DFT results

Calculations on MgLi2TiS4 in I-42m with MACE-MPA-0 (machine-learned potential) yield an average volume per atom of 21.9 Å³ per atom.

Calculations on HgPbS4Sn2 in Cmmm, no. 65 with PBEsol yield a calculated band-gap energy of 0.00 eV.

With TM, we obtain for Pt2Ta5V in P-4m2, no. 115 (spin-paired calculation) a density of electronic states g(E) within roughly 0.4 eV on either side of the Fermi level of 1.034 states/eV per atom.

With PET-MAD-S 1.6 (machine-learned potential), we obtain for Al3Cd2GaSe8 in C2, no. 5 an E_f of -0.92 eV atom⁻¹.

With rev-vdW-DF2, we obtain for h-boron nitride (uniaxial strain ε = -2.4% along [1-100]) an average volume per atom of 8.7 Å³ per atom. In experiments on unstrained BN (P63/mmc), the volume is 9.04 Å³/atom (diffraction).

With rSCAN, we obtain for bismuth oxysulphide in Pnnm, no. 58 ((100)-plane biaxial strain: +1.5%) a calculated Eg (direct) of 1.567 eV.

Calculations on HfZrNb2Ga2 in I4mm with PBEsol+DMFT yield a maximum long-time d-shell magnetic moment in the paramagnetic phase of 0.108 μ_B, a maximum equal-time d-shell moment of 1.731 μ_B and a quasiparticle mass enhancement of 1.056.

With r²SCAN+D3(BJ), we obtain for ScS2 in C2/m an average volume per atom of 19.3 Å³ per atom.

With r²SCAN+D3(BJ)-ATM, we obtain for C8H6N2S6 in P2_1/c, no. 14 (P = 1.5 GPa) a mh* (harmonic average over directions) of 0.943 m0.

Calculations on BaCuGaPd in R3m, no. 160 with HSE06 yield a density of electronic states g(E) within roughly 0.2 eV on either side of the Fermi level of 0.490 states/eV per atom, a polycrystalline shear modulus in the Voigt-Reuss-Hill approximation of 18.57 GPa, a Hill Young's modulus EH of 49.83 GPa, an elastic modulus C11 of 106.6 GPa, an elastic modulus C12 of 52.76 GPa and an elastic modulus C13 of 23.36 GPa.

Calculations on AgCo in R-3m, no. 166 with optB86b-vdW+SOC yield a density of electronic states g(E) within roughly 0.2 eV on either side of the Fermi level of 1.148 states/eV per atom, a largest atomic spin magnetic moment of 1.718 μ_B and a maximum absolute site-resolved orbital moment m_orb of 0.092 μ_B.

With r²SCAN, we obtain for Pd3Al2Sn3 in R-3m a density of electronic states g(E) within roughly 0.2 eV on either side of the Fermi level of 0.344 states/eV per atom.

Calculations on NbIr2 in P6/mmm with WC yield a density of electronic states g(E) within roughly 0.2 eV on either side of the Fermi level of 1.097 states/eV per atom and an avg. Fermi velocity vF of 4.726 10⁵ m/s.

Calculations on InGa3PSb3 in Amm2 (+1.5% biaxial strain in the (100) plane) with TASK yield a calculated band-gap energy of 0.45 eV.

With SevenNet-l3i5 (machine-learned potential), we obtain for HfZrCo2Au2Zn2 in P-4m2 (remark: without LO-TO splitting) a highest optical phonon frequency at Γ of 163 cm^-1.

With r²SCAN-L, we obtain for Co2Pt2Ni3 in Cmmm (remark: doubtful: it includes the strain energy of another functional's geometry) an E_f of 0.00 eV atom⁻¹.

Calculations on NbV5 in Cmmm (-1.5% biaxial strain in the (001) plane, other dimensions held) with PET-OMAD-S (machine-learned potential) yield an energy relative to the unstrained structure of 6.973 meV atom⁻¹ and a mean in-plane stress (negative in compression) of -5.572 GPa.

Calculations on ZrPt6Cu in P4/mmm (at 4 GPa) with PBEsol yield a reflectance R at λ = 589 nm of 60.01 %, an index of refraction n for 589 nm light of 4.547, a 589 nm extinction coefficient of 3.836, an index of refraction n for 193 nm light of 1.349 and a 193 nm extinction coefficient of 1.862.

Calculations on Ba2Nb3O8 in C2/m, no. 12 with PBEsol+DMFT yield a maximum long-time d-shell magnetic moment in the paramagnetic phase of 0.307 μ_B, a maximum equal-time d-shell moment of 1.464 μ_B and a quasiparticle mass enhancement of 1.390.

With LDA, we obtain for Cl2Fe2O4Sr3 in I4/mmm, no. 139 a magnetic moment of 0.61 μ_B/atom.

Calculations on AlCo2NiPt2 in C2/m, no. 12 (uniaxial strain ε = -3% along [001]) with r²SCAN (remark: doubtful: the cells may be in different spin or electronic states, so their differences needn't come from the stated change) yield a magnetic moment of 0.72 μ_B/atom.

Calculations on Bi2CaO6 in P-31m, no. 162 ((10-10)-plane biaxial strain: +0.5%) with mBJ yield an electron band mass of 0.57 m0.

With PBEsol, we obtain for Fe3Rh in Pmmn, no. 59 (remark: doubtful) a magnetic moment of 0.23 μ_B/atom. In the lab, Fe0.75Rh0.25 (alloy) shows a saturation moment per atom of 2.39 μB (0 K).

With BEEF-vdW, we obtain for CdSn5Te6 in C2/m (+3% biaxial strain in the (001) plane) an average volume per atom of 34.3 Å³ per atom.

With TM, we obtain for LaLuP2 in R-3m, no. 166 a calculated band-gap energy of 0.00 eV.

Calculations on IrSr3 in P6_322, no. 182 with PBEsol yield an average volume per atom of 38.6 Å³ per atom.

Calculations on Co2Cu3Ti3 in P-62m, no. 189 with MACE-MPA-0 (machine-learned potential) yield an E_f of -0.22 eV atom⁻¹.

Calculations on CuMg3O4 in R-3m with SevenNet-0 (machine-learned potential) yield an average volume per atom of 9.7 Å³ per atom.

Calculations on AuBiCs2 in Cmcm, no. 63 with r²SCAN yield an electron band mass of 0.23 m0.

With PBEsol, we obtain for CuMg2O6Rh in R3, no. 146 (uniaxial strain ε = +3% along [11-20]) an average volume per atom of 10.0 Å³ per atom.

Calculations on sodium lanthanum titanate in P4/mmm, no. 123 ((100)-plane biaxial strain: +2%) with HSE03 yield a calculated Eg (direct) of 3.304 eV.

With rev-vdW-DF2, we obtain for CrRu2 in C2/m (-1.2% biaxial strain in the (001) plane) a density of electronic states g(E) within roughly 0.2 eV on either side of the Fermi level of 1.039 states/eV per atom.